Calculated properties

The (111) facet of half-Heusler HfRuSb was studied in r²SCAN, where its surface energy equals 1.49 J/m².
The (001) facet of tetragonal Ti₂RuPd₂ in I4/mmm was studied in r²SCAN, where its work function equals 4.62 eV.
Within r²SCAN, the (110) facet of wurtzite-derived Mg₂SbN₃ is found to have a surface energy of 1.75 J/m².
Within r²SCAN, rhombohedral LaBiAl₂O₆ in R3 is found to have a magnetic moment of 0.00 μB per atom.
The (100) surface of Ca2In2O5 in Pnma was studied in r²SCAN, where its surface energy equals 1.37 J/m².
Experimentally, Zn(OH)F (Pna21) has an optical gap of 3.6 eV (298 K, direct transition assumed, UV-Vis Tauc plot). Zn(OH)F in Pnma was studied in HSE, where its calculated band gap equals 4.87 eV.
rhombohedral AcGe₃ in R3̄m was studied in r²SCAN, where its volume equals 23.7 Å³ per atom.
Within r²SCAN, TiRh3 in Pm-3m is found to have a formation energy of -0.67 eV per atom.
Within r²SCAN, Be2Ti3N4 in R-3m is found to have a volume of 8.5 Å³ per atom.
triclinic V₇S₁₅ in P1̄ was studied in r2SCAN+rVV10 (remark: the magnetic order is undecided), where its magnetic moment equals 0.59 μB per atom.
cubic In₄GeTe₃S in Pa3̄ was studied in r2SCAN+rVV10, where its mean surface energy of the equilibrium shape equals 0.59 J/m², its share of the equilibrium shape on its main form of face equals 30 %, its flatness of the equilibrium shape equals 1, its elongation of the equilibrium shape equals 1, its sphericity of the equilibrium shape equals 0.96 and its formation energy of a 5 nm particle equals -0.292 eV per atom.
Within r²SCAN, interstitial H in Li2PrAlO4 in I-42m (remark: 4f moments left out) is found to have a binding energy of one added H atom of -2.64 eV, a volume that one added H atom takes up of 2.6 Å³ and a change of the cell's net moment with one H atom added of 1 μB.
Experiment gives BaBiO3 (C2/m) a volume of 16.42 Å³/atom (diffraction). Within r²SCAN, triclinic barium bismuth oxide (BaBiO₃) in P1̄ is found to have a volume of 17.0 Å³ per atom.
The (210) facet of cubic Tb₂CdTe₄ in Fd3̄m was studied in r²SCAN, where its surface energy equals 0.52 J/m².
cubic Bi₁₂HfO₂₀ in I23 was studied in HSE, where its calculated band gap equals 3.40 eV.
orthorhombic Mg₃Si₄O₁₁ in Pmma was studied in r²SCAN, where its density equals 2.83 g/cm³ and its cohesive energy equals 6.04 eV/atom.
Within r²SCAN, the (011̄2) facet of rhombohedral Mn₃Co₂As₅ in R3̄m is found to have a work function of 4.85 eV.
rhombohedral CsRbNi₉In₁₁ in R3m was studied in r2SCAN+rVV10, where its volume equals 20.9 Å³ per atom.
orthorhombic CsHf₂N₃ in Cmc2₁ was studied in HSE, where its calculated least direct gap equals 3.19 eV.
monoclinic gadolinium titanium tantalate (GdTiTaO₆) in P2₁/c was studied in r²SCAN, where its formation energy equals -3.45 eV per atom.
Within r²SCAN, LiZnFeMo3O8 in R3m is found to have a density of 5.98 g/cm³, an energy above competing phases of 15 meV/atom and a cohesive energy of 5.33 eV/atom.
tetragonal NbGeSb in I4/mmm was studied in r²SCAN, where its shear modulus equals 70 GPa and its Young's modulus equals 178 GPa.
hexagonal Re₃TcC₂ in P6̄m2 was studied in r²SCAN, where its bulk modulus equals 405 GPa.
Within HSE, monoclinic Zn₂InGaAl₂Sn₂N₈ in Pc is found to have a calculated least direct gap of 2.34 eV.
monoclinic Rb₂K₅Li₅Ba₅Zn₆GeF₃₆ in Cm was studied in r²SCAN, where its formation energy equals -3.19 eV per atom.
Within HSE, cubic CaY₂O₄ in Fd3̄m is found to have a calculated least direct gap of 5.92 eV.
Experimentally, LaTaO4 (monoclinic P21/c) has a static permittivity of 21.2 (ceramic, 300 K, infrared reflectivity fit). Within r²SCAN, monoclinic lanthanum orthotantalate (LaTaO₄) in P2/c is found to have a static dielectric constant of 16.7.
Within r²SCAN, orthorhombic Al₂TeO₆ in Pbcn is found to have a calculated least direct gap of 3.31 eV.
Within HSE, orthorhombic WMoSeS₃ in Pnma is found to have a calculated least direct gap of 2.03 eV and a calculated band gap with spin-orbit coupling of 1.65 eV.
Within HSE, anatase-type tin(IV) oxide in I4₁/amd is found to have a magnetic moment of 0.00 μB per atom.
Within r²SCAN, the (001) facet of monoclinic Ba₅Nb₂O₉(O₂) in C2/c (remark: may be polar) is found to have a surface energy of 1.12 J/m².
Within r²SCAN, Ru32Cu8C in P-3m1 (no spin) is found to have a formation energy of 0.10 eV per atom.